Ruddlesden-Popper Ba2PbO4 (I4/mmm): theory against experiment

### Lattice constant c
| source | value | notes |
|---|---|---|
| PBEsol | 13.26 Å | calculated |
| PBE | 13.38 Å | calculated |
| r2SCAN | 13.27 Å | calculated |
| measured | 13.273 Å | - |

### Volume
| source | value | notes |
|---|---|---|
| SevenNet-l3i5 (machine-learned potential) | 18.51 Å³/atom | calculated |
| PBEsol+D3(BJ) | 17.46 Å³/atom | calculated |
| PW91 | 18.62 Å³/atom | calculated |
| r²SCAN0 | 17.33 Å³/atom | calculated |
| r²SCAN+D3(BJ) | 17.61 Å³/atom | calculated |
| r²SCANh | 17.57 Å³/atom | calculated |
| optB88-vdW | 18.6 Å³/atom | calculated |
| PBEsol | 17.62 Å³/atom | calculated |
| PET-MAD-S 1.6 (machine-learned potential) | 17.86 Å³/atom | calculated |
| LDA | 17.31 Å³/atom | calculated |
| HSE06 | 17.57 Å³/atom | calculated |
| PBE | 18.5 Å³/atom | calculated |
| r2SCAN | 17.76 Å³/atom | calculated |
| r²SCAN+rVV10 | 17.53 Å³/atom | calculated |
| measured | 17.44 Å³/atom | diffraction |
| measured | 17.53 Å³/atom | diffraction |

### Lattice constant a
| source | value | notes |
|---|---|---|
| PBE | 4.388 Å | calculated |
| r2SCAN | 4.328 Å | calculated |
| PBEsol | 4.323 Å | calculated |
| measured | 4.296 Å | diffraction |
| measured | 4.305 Å | K2MgF4 type |

### Band gap
| source | value | notes |
|---|---|---|
| MS2 | 1.42 eV | calculated |
| PW91 | 0.96 eV | calculated |
| rMGGAC | 2.19 eV | calculated |
| vdW-DF | 0.78 eV | calculated |
| an optimally tuned hybrid with spin-orbit coupling | 2.79 eV | calculated |
| PBEsol | 1.38 eV | calculated |
| r2SCAN | 1.75 eV | calculated |
| GW (G0W0@PBE) | 1.89 eV | calculated |
| PBE | 1.28 eV | calculated |
| PBE+D3 | 1.52 eV | calculated |
| r²SCAN0 | 3.61 eV | calculated |
| TASK | 1.87 eV | calculated |
| B3LYP | 2.66 eV | calculated |
| HSE06 | 2.45 eV | calculated |
| measured | 1.45 eV | optical gap, from a Tauc plot, at an unstated temperature, by diffuse reflectance, on a powder |
| measured | 1.7 eV | tetragonal, powder |

### Density
| source | value | notes |
|---|---|---|
| B3LYP | 7.09 g/cm³ | calculated |
| PBEsol | 7.348 g/cm³ | calculated |
| HSE06 | 7.37 g/cm³ | calculated |
| PBE | 7.001 g/cm³ | calculated |
| r2SCAN | 7.29 g/cm³ | calculated |
| r²SCAN+rVV10 | 7.39 g/cm³ | calculated |
| r²SCAN0 | 7.47 g/cm³ | calculated |
| r²SCANh | 7.37 g/cm³ | calculated |
| measured | 7.34 g/cm³ | tetragonal |